Calculated properties

1. Ca1 O4 S1 (F-43m, No. 216), -1% strain applied along the [111] axis: PBE (remark: without LO-TO splitting) highest zone-center phonon 1060 cm⁻¹; vs lab value: unstrained Ca1 O4 S1 (Cmcm): highest zone-centre phonon 1160 cm⁻¹ (Raman)
2. Cs2 F6 Mg1 Mn1 (R3m, No. 160): PBE+U lattice constant a 6.302 Å, lattice constant c 30.35 Å
3. BaLi2S2 (P-3m1): PBE hole mass (harmonic mean over directions) 0.676 m_e
4. Cu1 H2 K1 O2 (Pm, No. 6): SevenNet-0 (machine-learned potential) shear modulus (Hill average) 4.00 GPa, Young's modulus (Hill average) 11.33 GPa
5. Lu2CdS4 (Fd-3m): LAK (remark: doubtful: it includes the strain energy of another functional's geometry) formation energy -2.0 eV per atom
6. Cd2 O4 Sn1 Zn1 (Amm2, No. 38): HSE06@PBE theoretical band gap 1.0 eV
7. Ga1 Ru3 (I4/mmm, No. 139): PBEsol density 11.46 g/cm³, mean distance to the nearest neighbour 2.621 Å, lattice constant a 3.706 Å, lattice constant c 7.865 Å, mean distance from the Ru site to its 12 nearest neighbours 2.675 Å
8. B6 N5 P1 (Amm2, No. 38): r²SCAN+rVV10 theoretical band gap 0.5 eV
9. Ca3 Mn2 O7 (Cmcm, No. 63), -2.4% strain applied along the [001] axis: MACE-MPA-0+D3(BJ) (machine-learned potential) energy relative to the unstrained cell 4.239 meV/atom, uniaxial stress, positive in tension -5.051 GPa
10. Pd3 Pt3 Si2 (Pmmm, No. 47): PET-OMat-S (machine-learned potential) lowest optical phonon at the zone centre (negative if imaginary) -98.29 cm⁻¹
11. Ru1 Ta2 W1 (P4/mmm, No. 123), -1.5% strain applied along the [110] axis: PBEsol theoretical band gap 0.0 eV
12. cubic diamond (C): HSEsol theoretical smallest direct gap 6.988 eV; vs lab value: smallest direct gap 7.06 eV (extrapolated to 0 K, by spectroscopic ellipsometry, on type IIa diamond, or 7.14 eV by another analysis of the spectra)
13. In3 P1 Sb2 (I-4m2, No. 119), (001) in-plane biaxial strain of +0.5%: PBE (remark: without LO-TO splitting) highest zone-center phonon 258 cm⁻¹
14. Co1 Fe4 Ni4 Pt1 (Pm, No. 6): PBE lattice constant a 4.401 Å, lattice constant b 2.579 Å, lattice constant c 10.52 Å, density 9.992 g/cm³, mean distance to the nearest neighbour 2.516 Å, β of the conventional cell 97.67 °
15. C2 Si1 Ti1 (P3m1, No. 156), in the unit cell of HfSiC2: HSEsol theoretical band gap 1.2 eV
16. NaCl-type SmO: LAK magnetic moment 3.0 μB per atom